L12 PdAu3
functional: optB88-vdW
unit-cell parameter a: 4.103 Å

vacancy-ordered double perovskite Cs2TeBr6 (Fm-3m)
functional: r²SCAN+D4
unit-cell parameter a: 10.973 Å
experimental value: a = 10.888 Å (diffraction)

brownmillerite-type Ca2Fe2O5
functional: LAK
unit-cell parameter a: 5.475 Å
b: 14.786 Å
unit-cell parameter c: 5.614 Å
experimental value: a = 5.425, b = 14.784, c = 5.593 Å (300 K, diffraction, on the paper's own axes)

CsSnI3 (Pnma)
functional: HSE06+D3
remark: it relaxed far from the starting structure
unit-cell parameter a: 8.705 Å
b: 12.214 Å
unit-cell parameter c: 8.324 Å
experimental value: a = 10.35, b = 4.763, c = 17.684 Å (300 K, diffraction, on the paper's own axes)

Ba8Sn4S15 (Pca2_1, orthorhombic)
functional: HSE06 hybrid DFT
unit-cell parameter a: 28.890 Å
b: 8.640 Å
unit-cell parameter c: 25.519 Å

hexagonal perovskite Ba3MgSb2O9
functional: r2SCAN meta-GGA
unit-cell parameter a: 5.859 Å
unit-cell parameter c: 14.459 Å
experimental value: a = 5.844, c = 14.409 Å (diffraction)

skutterudite RhSb3
functional: vdW-DF2
unit-cell parameter a: 9.710 Å
experimental value: a = 9.232 Å (skutterudite, 298 K)

CePt2 (Fd-3m)
functional: revPBE+D3
unit-cell parameter a: 7.640 Å
experimental value: a = 7.73 Å (MgCu2 type (C15), X-ray diffraction)

alpha-YAl3
functional: DFT (PBE)
unit-cell parameter a: 6.286 Å
unit-cell parameter c: 4.620 Å
experimental value: a = 6.299, c = 4.584 Å (hexagonal, low-temperature)

orthorhombic ZnSb
functional: DFT (PBE)
unit-cell parameter a: 6.279 Å
b: 7.822 Å
unit-cell parameter c: 8.222 Å
experimental value: a = 6.162 Å (orthorhombic ZnSb, single crystal, 9 K, single-crystal XRD, on the paper's own axes)

TlBiS2 (R-3m, rhombohedral)
functional: rev-vdW-DF2
unit-cell parameter a: 4.125 Å
unit-cell parameter c: 22.050 Å
experimental value: a = 4.104, c = 21.93 Å (X-ray diffraction)

Bi4O3(BO3)2 (P21/c)
functional: DFT (PBE)
unit-cell parameter a: 11.302 Å
b: 6.683 Å
unit-cell parameter c: 11.231 Å
unit cell parameter beta: 90.34 deg

α-V2O5 (Pmmn)
functional: r²SCANh
unit-cell parameter a: 3.536 Å
b: 11.439 Å
unit-cell parameter c: 4.403 Å
experimental value: a = 3.562 Å (12 K, X-ray powder diffraction, on the paper's own axes)

Bi2O2Se (I4/mmm)
functional: B3LYP
unit-cell parameter a: 3.933 Å
unit-cell parameter c: 12.561 Å
experimental value: a = 3.886, c = 12.207 Å (high-resolution X-ray diffraction)

LiAlSi2O6 (C2/c)
functional: LAK
unit-cell parameter a: 9.505 Å
b: 8.413 Å
unit-cell parameter c: 5.229 Å
unit cell parameter beta: 110.43 deg
experimental value: a = 9.465, b = 8.393, c = 5.219 Å (single crystal, single-crystal XRD at ambient pressure, on the paper's own axes)

monoclinic double perovskite Sr2InNbO6
functional: r2SCAN meta-GGA
unit-cell parameter a: 5.734 Å
b: 5.769 Å
unit-cell parameter c: 9.947 Å
unit cell parameter beta: 125.29 deg
experimental value: a = 5.733, b = 5.748 Å (X-ray powder diffraction, on the paper's own axes)

zinc-blende AlP (F-43m, cubic)
functional: r²SCAN+rVV10
unit-cell parameter a: 5.470 Å
experimental value: a = 5.463 Å (zincblende, 300 K)

LaAu2Ge2 (I4/mmm, tetragonal)
functional: LAK
unit-cell parameter a: 4.538 Å
unit-cell parameter c: 10.690 Å
experimental value: a = 4.422, c = 10.45 Å (ThCr2Si2-type tetragonal, 300 K, powder XRD)

SnF4 (I4/mmm, tetragonal)
functional: r2SCAN meta-GGA
unit-cell parameter a: 4.073 Å
unit-cell parameter c: 7.849 Å
experimental value: a = 4.048, c = 7.93 Å (SnF4 type)

KYbW2O8 (C2/c)
functional: r²SCAN+D3
unit-cell parameter a: 10.575 Å
b: 10.230 Å
unit-cell parameter c: 7.464 Å
unit cell parameter beta: 130.68 deg

Co2Al5 (P6_3/mmc, hexagonal)
functional: PBE0
unit-cell parameter a: 7.580 Å
unit-cell parameter c: 7.516 Å
experimental value: a = 7.672, c = 7.609 Å (Co2Al5 type, hP28)

α-Cd3As2 (I4_1/acd, tetragonal)
functional: rev-vdW-DF2
unit-cell parameter a: 12.744 Å
unit-cell parameter c: 25.743 Å
experimental value: a = 12.633, c = 25.427 Å (low-temperature tetragonal, ordered defect antifluorite, single crystal, 100 K, single-crystal X-ray diffraction)

WB4 (P6_3/mmc, hexagonal)
functional: optB88-vdW
unit-cell parameter a: 2.963 Å
unit-cell parameter c: 11.003 Å

TmZn (Pm-3m)
functional: r²SCAN+D3
unit-cell parameter a: 3.466 Å
experimental value: a = 3.516 Å (CsCl type, 298 K)

CsGdHgSe3 (Cmcm)
functional: RPBE
unit-cell parameter a: 4.423 Å
b: 16.927 Å
unit-cell parameter c: 11.438 Å
experimental value: a = 4.276, b = 15.877, c = 11.114 Å (153 K, diffraction, on the paper's own axes)

Sr2AlNbO6 (Fm-3m)
functional: PBE0
unit-cell parameter a: 7.770 Å
experimental value: a = 7.779 Å (295 K, X-ray powder diffraction)

forsterite (Mg2SiO4) (Pnma)
functional: vdW-DF-cx
unit-cell parameter a: 10.234 Å
b: 6.006 Å
unit-cell parameter c: 4.780 Å
experimental value: a = 10.198, b = 5.979, c = 4.749 Å (diffraction, on the paper's own axes)

Lu5In3 (P63/mcm)
functional: MS2
unit-cell parameter a: 8.766 Å
unit-cell parameter c: 6.243 Å

chalcopyrite LiInTe2 (I-42d, tetragonal)
functional: HSEsol
unit-cell parameter a: 6.407 Å
unit-cell parameter c: 12.522 Å
experimental value: a = 6.419, c = 12.486 Å (tetragonal)

CrP4 (C2/c, monoclinic)
functional: revTPSS
unit-cell parameter a: 5.167 Å
b: 10.691 Å
unit-cell parameter c: 5.632 Å
unit cell parameter beta: 110.26 deg
experimental value: a = 5.191, b = 10.76, c = 5.771 Å (on the paper's own axes)

SiB6 (Pm-3m)
functional: HSEsol
unit-cell parameter a: 4.101 Å
experimental value: a = 4.13 Å (diffraction)

KCu4AsS4 (P2_1, monoclinic)
functional: LAK
unit-cell parameter a: 6.603 Å
b: 6.566 Å
unit-cell parameter c: 9.766 Å
unit cell parameter beta: 103.64 deg